revPBE run on Ta₂O₅ (tantalum pentoxide) in Pmmn, uniaxial strain ∥ [001]: +1.5%, transverse dimensions constant finished: hole effective mass (harmonic mean over directions) = 2.268 m₀
GGA-PBEsol run on Hg₄Cr₂As₃I₃ in Pm, ferromagnetic finished: lattice constant a = 7.601 angstrom, b = 4.518 angstrom, c = 10.52 angstrom, crystal density = 6.952 g cm⁻³, average nearest-neighbor distance ⟨d_NN⟩ = 2.571 angstrom, lattice angle β of the conventional cell = 91.73 degrees
MACE-MPA-0+D3(BJ) (machine-learned potential) run on β-silver iodide in P6₃mc finished: volume per atom = 34.5 Å³ per atom [experiment: volume = 34.03 Å³/atom (diffraction)]
GGA-PBE run on Fe₆Co₆PtNi in P4mm, +0.5% (100) biaxial strain finished: calculated electronic band gap = 0.00 eV
GGA-PBEsol run on TaNbO₅ in P2/m (remark: doubtful) finished: average electron effective mass = 0.42 m₀
SCAN run on Nb₃VO₈ in C2/m finished: net magnetic moment μ = 0.29 μB per atom
PBE+D3(BJ) run on Ga₃P₂As in P3m1 finished: volume per atom = 21.5 Å³ per atom
rev-vdW-DF2 run on orthorhombic SiSe2 in Ibam, +1% biaxial strain in the (100) plane finished: average electron effective mass = 0.60 m₀
optB86b-vdW run on GeSi2C3 in C2/m (remark: doubtful: it includes the strain energy of another functional's geometry) finished: heat of formation = 0.51 eV/atom
PET-OMAD-S+D3(BJ) (machine-learned potential) run on CsPbBr₃ (cesium lead bromide) in Pnma finished: heat of formation = -1.54 eV/atom
GGA-PBE run on BaSrHf₂O₆ in P4/mmm, uniaxial strain ∥ [110]: +2%, transverse dimensions constant (remark: doubtful) finished: hole effective mass (harmonic mean over directions) = 1.326 m₀
GGA-PBEsol run on AgBi₂ in P2₁/c, same cell size and shape as AgSb₂ finished: average nearest-neighbor distance ⟨d_NN⟩ = 2.906 angstrom, avg. 1NN shell distance (Bi site) = 3.102 angstrom
GGA-PBE run on Na₂SO in P31m finished: volume per atom = 18.0 Å³ per atom
GGA-PBEsol run on Ge₃Si₁₁ in R3m, uniaxial strain ∥ [0001]: +1%, transverse dimensions constant (remark: doubtful: the gap is so narrow that the bands may be inverted) finished: hole effective mass (harmonic mean over directions) = 0.181 m₀
r²SCAN run on ScAl₃C₃ in P6₃/mmc, -1% strain applied along the [0001] axis (remark: without LO-TO splitting) finished: maximum zone-center phonon frequency (no LO-TO splitting) = 865 1/cm
GGA-PBEsol run on Si₅GeSb₈ in Pm, +1% strain applied along the [100] axis finished: calculated electronic band gap = 0.00 eV